First-principles data

* hexagonal close-packed Pt: MS-PBEl mean atomic volume 15.0 A^3/atom [lab value: Pt (Fm-3m): volume = 15.09 Å³/atom (diffraction)]
* ZnHgSSe (P3m1), -3% biaxial strain in the (10-10) plane: rVV10+U mean atomic volume 24.4 A^3/atom
* Ni₅Cu (P-6m2), (0001)-plane biaxial strain: +1.5%: LDA mean atomic volume 10.4 A^3/atom
* UIr₂Ge₂ (I4/mmm), (001)-plane biaxial strain: +1%: CHGNet 0.3.0 (machine-learned potential) (remark: not the ground state) mean atomic volume 17.8 A^3/atom
* Os₃Ge (Pm-3m): r²SCAN (remark: doubtful) mean atomic volume 14.4 A^3/atom
* BaBi₂Sc₂O₇ (R32): SevenNet-l3i5 (machine-learned potential) mean atomic volume 21.0 A^3/atom
* Ir₂Sb₃N (P2₁): PBEsol mean atomic volume 20.5 A^3/atom
* Ta₃W₂Mo₃ (Immm): MACE-MPA-0 (machine-learned potential) mean atomic volume 16.6 A^3/atom